First-principles data

We ran DFT (PBE) on CeNi4Al [Cmmm] and found that its V/N is 14.4 Å³ per atom.
We ran r2SCAN meta-GGA on ordered Ga0.75In0.25Sb [P3m1, trigonal] and found that its V/N is 30.4 Å³ per atom.
We ran DFT (PBEsol) on AlIrRuTi [P4mm, tetragonal] (+1% uniaxial strain along [110]) and found that its V/N is 13.9 Å³ per atom.
When Tl2Ga2SSe3 [P3m1] is calculated with PBE+D3(BJ), the V/N is 26.7 Å³ per atom.
When NiPtGe2 [P2_1/m, monoclinic] (+1.5% biaxial strain in the (001) plane) is calculated with optB88-vdW, the V/N is 15.9 Å³ per atom.
When ordered Cd0.25Zn0.75O [P-4m2, tetragonal] is calculated with MACE-MPA-0 (machine-learned potential), the V/N is 13.4 Å³ per atom.
We ran DFT-LDA on rhombohedral GeTe (-2% biaxial strain in the (0001) plane) and found that its V/N is 25.1 Å³ per atom. When unstrained GeTe (Fm-3m) is measured, the volume is 27.27 Å³/atom (diffraction).
When SnHf2GeO8 [Cmmm, orthorhombic] (-0.75% biaxial strain in the (010) plane) is calculated with PET-MAD-S 1.6 (machine-learned potential), the V/N is 11.4 Å³ per atom.
We ran SevenNet-0 (machine-learned potential) on SnS2 [I-42d, tetragonal] (+1.2% biaxial strain in the (001) plane) and found that its V/N is 31.0 Å³ per atom.
When Ni8GeSi7 [Cm] (-1% biaxial strain in the (001) plane) is calculated with DFT (PBEsol), the V/N is 11.8 Å³ per atom.
When H2TeO4 [P2_12_12_1, orthorhombic] (-0.75% biaxial strain in the (001) plane) is calculated with rev-vdW-DF2, the V/N is 11.3 Å³ per atom.
We ran PET-OMat-S (machine-learned potential) on Mo2WSi6 [C222, orthorhombic] (+1% biaxial strain in the (010) plane) and found that its V/N is 13.8 Å³ per atom.
We ran WC on Zn2CdP2 [P-42m, tetragonal] and found that its V/N is 19.3 Å³ per atom.
We ran DFT (PBE) on Ti4O5 [I4/m, tetragonal] (at 12 GPa) and found that its V/N is 9.7 Å³ per atom.
When SnAlPr [I4_1md, tetragonal] (-3% biaxial strain in the (001) plane) is calculated with SevenNet-0 (machine-learned potential), the V/N is 25.6 Å³ per atom.
We ran BLYP on Bi4Ga4CdPt [C222, orthorhombic] (at 4.5 GPa) and found that its V/N is 26.8 Å³ per atom.
We ran PBE+U on Al11SmEu2 [Immm, orthorhombic] and found that its V/N is 20.6 Å³ per atom.
When ZrSe2 [P-3m1] is calculated with DFT-LDA, the V/N is 23.3 Å³ per atom.
We ran DFT (PBE) on NbLaPb2O6 [Pmm2, orthorhombic] (-3% uniaxial strain along [001]) and found that its V/N is 18.0 Å³ per atom.
When A15 V3Ir [Pm-3n] is calculated with DFT-LDA, the V/N is 12.9 Å³ per atom. In the lab, it shows a volume of 13.70 Å³/atom (diffraction).
When ScAlO3 [C2/m] (+0.75% biaxial strain in the (001) plane) is calculated with PET-OMat-S (machine-learned potential), the V/N is 10.8 Å³ per atom. In the lab, unstrained ScAlO3 (Pnma) shows a volume of 9.30 Å³/atom (293 K, diffraction).
We ran DFT (PBEsol) on β-Cu2HgI4 [I-42m] and found that its V/N is 31.8 Å³ per atom. Experiment gives it a volume of 32.45 Å³/atom (diffraction).
We ran DFT (PBE) on TaVO5 [I4mm] and found that its V/N is 17.4 Å³ per atom. Experimentally, TaVO5 (Pnma) has a volume of 16.19 Å³/atom (diffraction).
We ran DFT (PBE) on Ba2PCl [R-3m, rhombohedral] (+1.5% uniaxial strain along [1-100]) and found that its V/N is 37.1 Å³ per atom. Experiment gives unstrained Ba2PCl (R-3m) a volume of 35.15 Å³/atom (diffraction).